Q: What does GGA-PBEsol give for Na2Ta2Se3S in P3m1 (-2% biaxial strain in the (0001) plane)?
A: The mean atomic volume is 18.7 Å^3/atom.

Q: What does PET-OMat-S+D3(BJ) (machine-learned potential) give for hexagonal ZnIn2S4 in #164?
A: The mean atomic volume is 23.2 Å^3/atom.
When it is measured, the volume is 22.63 Å³/atom (diffraction).

Q: What does rVV10 give for CF3I in #64 (at a pressure of 0.5 GPa)?
A: The mean atomic volume is 18.8 Å^3/atom.

Q: What does MACE-MPA-0 (machine-learned potential) give for Mn3CoFe6Ni6 in I4mm?
A: The mean atomic volume is 11.6 Å^3/atom.

Q: What does r2SCAN+rVV10 give for TaNb2Si6 in #24 (ordering with I212121 symmetry, 67% of pairs unlike)?
A: The mean atomic volume is 14.4 Å^3/atom.

Task: estimate the PET-OMat-S+D3(BJ) (machine-learned potential) result for Zn8SeTe7 in Pmm2.
Answer: mean atomic volume 27.5 Å^3/atom

Task: estimate the HSE06+D3 result for Se2S in #1.
Answer: mean atomic volume 32.6 Å^3/atom

Task: estimate the PET-OMat-S (machine-learned potential) result for La3Cu7Pd2 in R-3m.
Answer: mean atomic volume 17.7 Å^3/atom

Q: What does r²SCAN give for orthorhombic CaVO3 in Pnma (at 4 GPa)?
A: The mean atomic volume is 10.5 Å^3/atom.

Task: estimate the PET-OMAD-S (machine-learned potential) result for ZnSbAs in P3m1 (-4.5% biaxial strain in the (0001) plane).
Answer: mean atomic volume 20.2 Å^3/atom

Task: estimate the ADP (force field) result for TaCu5 in P-62m (remark: doubtful: it relaxed to a cell whose proportions differ from the given one's by over 8%).
Answer: mean atomic volume 13.9 Å^3/atom

Q: What does PET-OMAD-S (machine-learned potential) give for NiCu5 in #65 (at a pressure of 5 GPa)?
A: The mean atomic volume is 10.8 Å^3/atom.

Q: What does GGA-PBEsol give for Rh4Pd5 in #139?
A: The mean atomic volume is 14.1 Å^3/atom.

Task: estimate the r²SCAN result for Ba3Ca2Nb4O15 in #156.
Answer: mean atomic volume 13.8 Å^3/atom

Task: estimate the HSE12s result for SrPd2AsP3 in #44 ((010) biaxial strain, ε = -0.8%).
Answer: mean atomic volume 19.9 Å^3/atom

Q: What does r²SCAN give for ScTa2Ga4 in #139 ((001) biaxial strain, ε = +0.75%)?
A: The mean atomic volume is 17.3 Å^3/atom.

Task: estimate the LDA result for CdZn3S2Se2 in #25.
Answer: mean atomic volume 21.3 Å^3/atom

Q: What does PET-OMat-S (machine-learned potential) give for Sn5Ge4Si3 in #156?
A: The mean atomic volume is 27.9 Å^3/atom.

Task: estimate the HSE06 result for RbSeO2F in #11 ((001) biaxial strain, ε = -1.6%).
Answer: mean atomic volume 20.8 Å^3/atom

Task: estimate the GGA-PBEsol result for UHf2O6 in #12.
Answer: mean atomic volume 13.8 Å^3/atom

Task: estimate the r²SCAN result for Ca3Hg3As2Sb in #189.
Answer: mean atomic volume 25.7 Å^3/atom

Task: estimate the r²SCAN result for ZrVCu2Ga4 in #99 (uniaxial strain ∥ [100]: +1.5%).
Answer: mean atomic volume 15.3 Å^3/atom

Q: What does LDA give for CuCo2Ni in #119?
A: The mean atomic volume is 10.2 Å^3/atom.

Task: estimate the GGA-PBEsol result for CaCuAl4Ge2 in R-3m.
Answer: mean atomic volume 19.0 Å^3/atom

Q: What does PET-OMat-S (machine-learned potential) give for AgRu2Al3In in #38 ((001) biaxial strain, ε = +3.6%)?
A: The mean atomic volume is 16.4 Å^3/atom.

Q: What does r²SCAN give for Co4Ag3 in R-3m?
A: The mean atomic volume is 13.7 Å^3/atom.

Task: estimate the MS2 result for hexagonal close-packed Ru.
Answer: mean atomic volume 13.4 Å^3/atom
In the lab, it shows a volume of 13.57 Å³/atom (diffraction).

Q: What does PET-OMat-S (machine-learned potential) give for TaRh2 in #63?
A: The mean atomic volume is 15.3 Å^3/atom.

Task: estimate the r²SCAN result for In5N2As2Sb in R3m (+1% uniaxial strain along [0001]).
Answer: mean atomic volume 24.2 Å^3/atom

Q: What does MACE-MPA-0 (machine-learned potential) give for Ti3MoNi4 in #166?
A: The mean atomic volume is 13.5 Å^3/atom.

Task: estimate the MS2 result for Mg3WO6 in #146.
Answer: mean atomic volume 10.5 Å^3/atom

Task: estimate the SCAN+rVV10 result for VMoSi3C5 in #156.
Answer: mean atomic volume 11.0 Å^3/atom